DFT results

[GGA-PBEsol] hexagonal cadmium sulfide, (11-20) slab, 4.1 Å film: theoretical electronic band gap = 2.4 eV; vs experiment: bulk CdS (wurtzite, P63mc): band gap 2.41 eV (direct)
[rev-vdW-DF2] ordered PtS0.5Se1.5 (P2/m), atomically thin sheet, 1 layer: theoretical electronic band gap = 1.4 eV
[HSE] TiSn2O6 (C222): theoretical electronic band gap = 4.6 eV
[HSE] trigonal tellurium (P3121), (0001) slab, 6.0 Å film: theoretical electronic band gap = 0.8 eV; vs experiment: bulk Te (P3121): band gap 0.33 eV
[HSE] Sr2HfZrO6 (P4/mmm): theoretical electronic band gap = 5.1 eV
[GGA-PBE] cubic scandium nitride, (110) slab, 9.6 Å film: theoretical electronic band gap = 0.5 eV; vs experiment: bulk ScN (Fm-3m): band gap 0.9 eV
[GGA-PBEsol] monoclinic GaAlO3 (C2/m), (100) surface, 5.9 Å film: theoretical electronic band gap = 3.2 eV; vs experiment: GaAlO3 (alloy, R-3c): band gap 6.45 eV (film, XPS energy-loss onset)
[PBE+D3] ordered BiSbSe1.5Te1.5 (Cm): theoretical electronic band gap = 0.3 eV